Simulation summary

Ba₂SiSb₄ (space group P1̄) by r²SCAN -> E_form -0.68 eV per atom
Al₃Si₉O₃N₁₃ (space group Pm) by r²SCAN -> E_form -1.63 eV per atom
sulfur tetrafluoride (space group Fdd2) by r2SCAN+rVV10 -> E_form -1.76 eV per atom
Zr₃TeSe₂ (space group P6̄m2) by r²SCAN -> E_form -1.36 eV per atom
WTaZnN₃ (space group R3m) by r2SCAN+rVV10 -> E_form -0.72 eV per atom
NiInO3 (space group P63/mmc) by r²SCAN -> E_form -1.37 eV per atom
Zn2SnGeN4 (space group Pmn21) by r2SCANh -> E_form -0.21 eV per atom
KBaAu4 (space group P6/mmm) by r²SCAN -> E_form -0.56 eV per atom
Ti₄HgPb₃O₁₂ (space group I4mm) by r²SCAN -> E_form -2.42 eV per atom
La₃Se₄ (space group I4̄3d) by r²SCAN -> E_form -2.30 eV per atom [experiment: formation enthalpy = -1340 kJ/mol (298 K)]
TaBP₂O₉ (space group Cc) by r²SCAN -> E_form -2.62 eV per atom
MgAl2SnAs4 (space group I-4) by r2SCAN+rVV10 -> E_form -0.49 eV per atom
ScCoGe (space group P-62m) by r²SCAN -> E_form -0.67 eV per atom
MoTiC₂ (space group I4₁/amd) by r²SCAN -> E_form -0.50 eV per atom
palladium ditelluride (space group Pnma) by GGA-PBEsol -> E_form -0.34 eV per atom [experiment: PdTe2 (P-3m1): formation enthalpy = -75.75 kJ/mol (298.15 K, solution calorimetry)]
NaAgIn2S4 (space group Imma) by r²SCAN -> E_form -0.81 eV per atom
PdZnO₃ (space group R3̄) by r2SCAN+rVV10 -> E_form -0.99 eV per atom
Nb6InSn (space group Pm-3) by r²SCAN -> E_form -0.14 eV per atom
TaNS (space group P213) by HSE06 -> E_form -1.05 eV per atom
AlSeO₄F (space group C2/c) by HSE06 -> E_form -1.79 eV per atom
tungsten mononitride (space group Pm3̄m) by r²SCAN -> E_form -0.48 eV per atom [experiment: WN (δ, WC-type, P-6m2): formation enthalpy = -24.5 kJ/mol (298 K)]
ZnAl2SiN4 (space group I-42m) by r²SCAN -> E_form -1.29 eV per atom
BaHfSe3 (space group P21/c) by r²SCAN -> E_form -1.90 eV per atom
BeCu₂GeS₄ (space group I4̄) by r²SCAN -> E_form -0.62 eV per atom
ZnCdHg₂S₄ (space group Pmn2₁) by r2SCAN+rVV10 -> E_form -0.53 eV per atom
Be₂SiC₂ (space group P4₂/nmc) by r²SCAN -> E_form -0.10 eV per atom
Pd₂Na₄O (space group C2/c) by GGA-PBEsol -> E_form -0.49 eV per atom
Ir2Pt6BeSi3 (space group F-43m) by r²SCAN -> E_form -0.71 eV per atom
MnPt3O8 (space group Pmc21) by HSE06 -> E_form -0.73 eV per atom
Cs₂H (space group Pbcn) by r2SCAN+rVV10 -> E_form -0.10 eV per atom
HgAg₂GeSe₃S (space group Cm) by r2SCAN+rVV10 -> E_form -0.23 eV per atom
Ag₂RaGeO₄ (space group I222) by r²SCAN -> E_form -1.54 eV per atom